Computed values

As measured, NbCr2 (Fd-3m) has a volume of 14.13 Å³/atom (diffraction). At the PET-OMat-S (machine-learned potential) level, C15 NbCr2 [Fd-3m] shows a volume of 14.0 Å³ per atom.

At the DFT (PBEsol) level, Ta3Mo [Pmma] shows a volume of 17.0 Å³ per atom.

When BP (F-43m) is measured, the volume is 11.77 Å³/atom (diffraction). At the WC level, zinc-blende BP [F-43m] shows a volume of 11.6 Å³ per atom.

According to rVV10, ordered SnS$_{1.5}$Te$_{0.5}$ [C2/m] (remark: doubtful: it relaxed to a cell whose proportions differ from the given one's by over 8%) has a volume of 26.1 Å³ per atom.

At the PET-OMat-S (machine-learned potential) level, Y$_4$Zn$_4$AlPb [P4/m] shows a volume of 22.7 Å³ per atom.

At the r2SCAN meta-GGA level, CoNiB2 [Pmc21] shows a volume of 7.7 Å³ per atom.

According to PET-OMAD-S (machine-learned potential), Li$_2$PbS$_2$Se [Cmc2$_1$] has a volume of 23.6 Å³ per atom.

In the lab, AgInO2 (R-3m) shows a volume of 14.63 Å³/atom (diffraction). At the DFT (PBEsol) level, delafossite AgInO$_2$ shows a volume of 14.7 Å³ per atom.

According to PET-OMat-S (machine-learned potential), YNi3Al2 [Cmmm] has a volume of 14.9 Å³ per atom.

At the MACE-MPA-0 (machine-learned potential) level, CaRu$_4$Ge$_6$ [I$\bar{4}$2m] shows a volume of 18.1 Å³ per atom.

At the PET-MAD-S 1.6 (machine-learned potential) level, V$_2$AuS$_4$ [Imm2] shows a volume of 19.1 Å³ per atom.

According to HSE06 hybrid DFT, wolframite-type GaTaO4 [P2/c] has a volume of 10.6 Å³ per atom.

According to DFT (PBEsol), ordered Ta$_{1.5}$Nb$_{1.5}$Pd [R32] has a volume of 16.9 Å³ per atom.

At the r2SCAN+SOC level, Sr$_4$Bi$_2$S [I4/mmm] shows a volume of 38.0 Å³ per atom.

Measurements on SrMoO4 (I41/a) find a volume of 14.64 Å³/atom (298 K, diffraction). At the rVV10+U level, scheelite-type SrMoO4 [I41/a] shows a volume of 14.9 Å³ per atom.

At the rev-vdW-DF2 level, As$_4$O$_2$SeS$_3$ [Cm] shows a volume of 19.5 Å³ per atom.

At the HSE06+D3 level, BaAgAuF12 [Pmm2, #25] shows a volume of 17.4 Å³ per atom.

According to DFT (PBEsol), ordered FrBr$_{0.4}$I$_{0.6}$ [C2/m] has a volume of 54.7 Å³ per atom.

At the PET-MAD-S 1.6 (machine-learned potential) level, Ta2Ru5As [Pbam] shows a volume of 14.6 Å³ per atom.

At the r2SCAN meta-GGA level, BaIrAs$_2$ [Cmcm] shows a volume of 23.0 Å³ per atom.

According to Stillinger-Weber (force field), Hg$_3$STe$_2$ [Cm] has a volume of 30.5 Å³ per atom.

When NbC (Fm-3m) is measured, the volume is 11.16 Å³/atom (diffraction). At the HSE06 hybrid DFT level, rock-salt NbC shows a volume of 11.0 Å³ per atom.

At the DFT (PBEsol) level, Co2AuCu3Sn6 [P312] shows a volume of 18.3 Å³ per atom.

According to r2SCAN meta-GGA, ordered Cd$_{0.25}$Zn$_{0.75}$S [Pmn2$_1$] has a volume of 20.9 Å³ per atom.

According to r2SCAN meta-GGA, Y$_3$Sc$_3$SiSe$_3$S$_2$ [P1] has a volume of 21.5 Å³ per atom.

At the WC level, MgSc$_2$Pd$_3$ [P4/mmm] shows a volume of 16.9 Å³ per atom.

According to HSE12, La$_2$Pd$_2$Zn [C2/m] has a volume of 23.2 Å³ per atom.

At the DFT (PBEsol) level, ZnCdGa [P4/nmm] shows a volume of 18.2 Å³ per atom.

According to DFT (PBEsol), CaSn$_2$Bi$_2$ [P2$_1$/m] has a volume of 28.5 Å³ per atom.

According to r2SCAN+D3(BJ), In$_2$Ga$_2$Se$_3$Te [Pm] has a volume of 28.5 Å³ per atom.

According to DFT-LDA, TiCu$_3$Ni$_2$ [R3m] has a volume of 11.5 Å³ per atom.

According to PET-MAD-S 1.6 (machine-learned potential), Ti$_2$Au$_2$AlGa$_3$ [Fmmm] has a volume of 15.8 Å³ per atom.